- Sc2Zr3Zn2 [R3m]: r2SCAN+SOC (remark: doubtful: the average over energy may be far from the value at the Fermi level itself, and can even change the other way) electronic density of states near the Fermi level (within about 0.2 eV) 0.509 states/eV per atom
- ScNiF6 [P-1], on the lattice of ScPtF6: PBEsol (remark: doubtful: the cell isn't fully relaxed) electronic density of states near the Fermi level (within about 0.2 eV) 0.507 states/eV per atom, spin polarization around the Fermi energy 87.39 %, highest spin moment of any atom 0.835 μ_B
- BaAlGaTe4 [P-42m]: N12 electron effective mass m* 0.28 m_e
- strontium carbonate (SrCO3) [R3m], +1.5% uniaxial strain along [0001]: PBE0-1/3 computed VBM–CBM gap 7.81 eV
- TiNH [F-43m], on the lattice of ZrNH: revPBE0 computed VBM–CBM gap 2.01 eV
- CuPS [Pnma]: PBEsol electronic density of states near the Fermi level (within about 0.4 eV) 0.126 states/eV per atom
- Li2AgPSeS3 [Cm]: r²SCAN ⟨d_NN⟩ for S 2.055 angstrom, ⟨d_NN⟩ for Se 2.219 angstrom
- NbTaRuC [P-6m2]: PET-OMAD-S (machine-learned potential) bulk modulus 249 GPa
- Al4RhNi [I422]: PBEsol elastic constant C33 195.0 GPa, elastic constant C44 49.59 GPa, direction-averaged Drude plasma frequency 6.784 eV, ab-plane unscreened plasma frequency 7.523 eV, intraband plasma frequency ω_p (E ∥ c) 4.988 eV, ρ × λ (directional average) 8.693 10⁻¹⁶ Ω m²
- Zr4B2SnGe [P-6m2]: PBEsol ΔH_f -0.64 eV per atom
- La6BiO12 [R-3]: MACE-MPA-0 (machine-learned potential) Voigt–Reuss–Hill shear modulus 42.56 GPa, aggregate Young's modulus Y (VRH) 113.4 GPa, elastic constant C11 168.8 GPa, elastic constant C12 92.09 GPa, elastic constant C13 76.51 GPa, elastic constant C33 186.5 GPa
- Cu2ZnSnSe3S [Cm]: HSE06 computed VBM–CBM gap 0.80 eV; vs measured: Cu2ZnSn(S0.25Se0.75)4 (alloy, kesterite, I-4): optical gap = 1.1 eV (film, solar cell absorber, S/(S+Se) ratio by EDS, external quantum efficiency)
- Sn4Se3S [Cm]: HSE06 computed VBM–CBM gap 1.10 eV; vs measured: Sn4Se3S (alloy, Pnma): band gap = 0.94 eV (300 K)
- Cs2SnCl3I [I4mm]: r²SCAN ΔH_f -1.72 eV per atom
- L12 Ag3In: HSE06 (remark: without LO-TO splitting) highest phonon wavenumber at q = 0 (without LO–TO splitting) 145 cm⁻¹
- HfZr2Al [P4/mmm]: LDA (remark: doubtful) Fermi-surface average of v_F 2.932 10⁵ m/s